{"formula": "Cs2Cd3Te4", "sg": "Ibam", "experiment": "a = 6.667, b = 13.01, c = 15.39 Å (diffraction, on the paper's own axes)", "xc": "r2SCAN0", "lattice constant a [Å]": 6.802, "lattice constant b [Å]": 13.221, "lattice constant c [Å]": 15.676}
{"formula": "Be4B", "sg": "P4/nmm", "experiment": "bulk modulus 132 GPa (ceramic, contains BeO and BeB2 impurities and some porosity)", "xc": "r2SCAN, Reuss's bound at 300 K", "bulk modulus [GPa]": 132}
{"formula": "B2 CsCl", "experiment": "CsCl (Pm-3m): highest zone-centre phonon 101 cm⁻¹ (film, far-infrared transmission)", "xc": "revPBE", "remark": "without LO-TO splitting", "highest zone-center phonon frequency [cm⁻¹]": 52}
{"formula": "EuB6", "sg": "Pm-3m", "xc": "HSE06+D3", "formation energy [eV per atom]": -0.53}
{"formula": "Pd2ZrIn", "sg": "Fm-3m", "experiment": "a = 6.536 Å (polycrystal, powder XRD)", "xc": "B3LYP", "lattice constant a [Å]": 6.670}
{"formula": "HfB2O5", "sg": "P21/c", "experiment": "bulk modulus 223 GPa (single crystal, synchrotron single-crystal X-ray diffraction in a diamond anvil cell)", "xc": "revPBE+D3", "bulk modulus [GPa]": 222}
{"formula": "bismuthinite (Bi2S3)", "sg": "Pnma", "experiment": "formation enthalpy -143.1 kJ/mol (orthorhombic, 298 K)", "xc": "MS2", "formation energy [eV per atom]": -0.38}
{"formula": "Ni2SiO4", "sg": "Fd-3m", "experiment": "C44 106 GPa (spinel, single crystal, 298 K)", "xc": "DFT (r2SCAN)", "elastic constant C33 [GPa]": 375, "elastic constant C44 [GPa]": 104, "elastic constant C66 [GPa]": 104}
{"formula": "MgCr2O4", "sg": "Cmcm", "experiment": "MgCr2O4 (Fd-3m): volume 10.33 Å³/atom (diffraction)", "xc": "HSEsol", "volume [Å³ per atom]": 9.1}
{"formula": "Heusler Rh2MnSn", "sg": "Fm-3m", "xc": "r2SCAN+rVV10", "cohesive energy [eV per atom]": 5.26}
{"formula": "B27 FeB", "experiment": "formation enthalpy -71.2 kJ/mol (orthorhombic)", "xc": "revPBE+D3", "formation energy [eV per atom]": -0.45}
{"formula": "spinel ZnCr2S4", "xc": "OFR2", "elastic constant C33 [GPa]": 145, "elastic constant C44 [GPa]": 49.0, "elastic constant C66 [GPa]": 49.0}
{"formula": "Rb4Ge(P2Se6)2", "sg": "Pca21", "experiment": "a = 14.188, b = 7.357, c = 24.291 Å (293 K, diffraction, on the paper's own axes)", "xc": "optB86b-vdW", "lattice constant a [Å]": 14.156, "lattice constant b [Å]": 7.228, "lattice constant c [Å]": 24.282}
{"formula": "rock-salt PbTe", "sg": "Fm-3m", "case": "on the r2SCAN+rVV10 structure", "experiment": "band gap 0.32 eV (298 K)", "xc": "G0W0@PBE", "calculated band gap [eV]": 1.12}
{"formula": "half-Heusler TiNiSn", "sg": "F-43m", "experiment": "a = 5.93 Å (half-Heusler, MgAgAs type)", "xc": "DFT (PBE)", "lattice constant a [Å]": 5.950}
{"formula": "NaClO3", "sg": "P213", "experiment": "static permittivity 5.28 (298 K, at 1 kHz)", "xc": "r2SCANh", "static dielectric constant": 5.0}